Calculated properties

Task: estimate the r2SCAN+SOC result for Cs2ZnSnTe4 [#121].
Answer: hole effective mass m_h* harmonically averaged over directions 0.496 mₑ

Task: estimate the hybrid DFT (HSE06) result for ordered Nb0.5Ta0.5W [#71].
Answer: atomic volume 16.7 Å3/atom

Task: estimate the DFT (r2SCAN) result for the (010) facet of V3C2 [#63] (13.9-Å-thick slab).
Answer: DOS near E_F (about ±0.2 eV) 0.546 states/eV per atom

Task: estimate the DFT (r2SCAN) result for the (110) surface of CsLiSeO4 [F-43m] (8.6 Å film).
Answer: E_vac − E_CBM 2.47 eV

Q: What does optPBE-vdW give for Zr2TiCo6P6 [#69] (remark: doubtful: it includes the strain energy of another functional's geometry)?
A: The formation energy per atom is -0.80 eV/atom.

Task: estimate the MACE-MPA-0 (machine-learned potential) result for ordered K0.4Li0.6Br [#12] (remark: without LO-TO splitting).
Answer: ω_max(Γ) 322 1/cm

Task: estimate the hybrid DFT (HSE06) result for the (110) facet of Ba2CdTeO6 [#225] (8.8-Å-thick slab).
Answer: calculated E_g 2.45 eV
In experiments on bulk Ba2CdTeO6 (I4/m), the band gap is 3.3 eV (powder, diffuse reflectance).

Q: What does HSE12s give for the (311) facet of fcc platinum (3.5-Å-thick slab)?
A: The calculated E_g is 0.00 eV.
In the lab, bulk Pt (Fm-3m) shows a band gap of 0 eV (a metal, no gap).

Q: What does DFT (LDA) give for ScTeSe4 [C2/m]?
A: The DOS near E_F (about ±0.2 eV) is 0.586 states/eV per atom.

Task: estimate the DFT (r2SCAN) result for Os substituting for Ir in MoIrO6 [P4/mnc] (1 in 4).
Answer: DOS near E_F (about ±0.4 eV) 0.341 states/eV per atom

Q: What does DFT (r2SCAN) give for the (10-11) facet of ZrCo6Si6 [#191] (7.3-Å-thick slab) (remark: doubtful: it includes the strain energy of another functional's geometry)?
A: The γ_surf is 2.17 J m⁻².

Q: What does hybrid DFT (HSE06) give for the point defect V(Te) (q = 0) (next to 3 Hf) in a sheet of Hf2PtSe4Te2 (27-site supercell) (remark: doubtful)?
A: The calculated largest spacing between adjacent energy levels near the Fermi level is 0.691 eV and the calculated electronic gap between occupied and empty levels is 0.691 eV.

Task: estimate the DFT (PBEsol) result for the (100) facet of Fe2MnGeN [#140] (5.1-Å-thick slab) (remark: not the ground state; doubtful).
Answer: magnetic moment 0.91 μ_B/atom

Task: estimate the PBEsol+DMFT result for Fe5Co3 [#139].
Answer: max. long-lived d moment (PM state) 2.277 μB and maximum instantaneous local moment of a d shell 2.598 μB

Q: What does DFT (PBEsol) give for the (100) facet of Co3PdNi3 [#107] (6.3-Å-thick slab)?
A: The vacuum work function is 4.68 eV.

Q: What does hybrid DFT (HSE06) give for the (010) facet of Ge5S2SeTe2 [#8] (5.9-Å-thick slab)?
A: The calculated E_g is 0.54 eV.